Simulation summary

| crystal | symmetry | system | theory | remark | volume per atom [A^3/atom] | experiment |
|---|---|---|---|---|---|---|
| Au2Nb5Ta3 | Amm2 | at 8 GPa | HISS | - | 17.0 | - |
| TcLiF6 | Fm-3m | - | MS1 | - | 14.4 | - |
| Pt3Mg | Pm-3m | - | DFT (PBEsol) | - | 14.9 | Pt3Mg (P4/mmm): volume = 14.00 Å³/atom (diffraction) |
| Sc2H2IBr3 | P3m1 | - | DFT-LDA | - | 19.0 | - |
| beryllium arsenide (Be3As2) | P63/mmc | - | DFT (r2SCAN) | - | 15.3 | - |
| AlGaSeS | P3m1 | -2% biaxial strain in the (0001) plane | DFT-LDA | - | 22.0 | - |
| stannite ZnCu2GeTe4 | - | -1.5% uniaxial strain along [110] | MACE-MPA-0 (machine-learned potential) | - | 28.2 | - |
| TiAuAgCs2S4 | C222 | at 1.5 GPa | DFT (r2SCAN) | - | 26.6 | - |
| trigonal elemental selenium | - | - | DFT-LDA | doubtful: it relaxed to a cell whose proportions differ from the given one's by over 8% | 22.8 | volume = 27.10 Å³/atom (diffraction) |
| MoVN | P4/nmm | - | r2SCAN+SOC | - | 11.0 | - |
| Co4AgNb | F-43m | - | DFT (r2SCAN) | doubtful | 12.9 | - |
| Co2LuGe2 | I4/mmm | +1.5% uniaxial strain along [001] | hybrid DFT (HSE06) | - | 15.1 | - |
| vanadium digermanide (VGe2) | I4/mmm | - | AM05 | - | 14.2 | - |
| GaMo2C | R3m | - | TPSS | - | 13.1 | - |
| Pt5Sr | P6/mmm | +1.2% biaxial strain in the (10-10) plane | CHGNet 0.3.0 (machine-learned potential) | - | 19.5 | unstrained Pt5Sr (P6/mmm): volume = 18.35 Å³/atom (diffraction) |
| SbInSe2 | R-3m | - | DFT (r2SCAN) | - | 27.2 | - |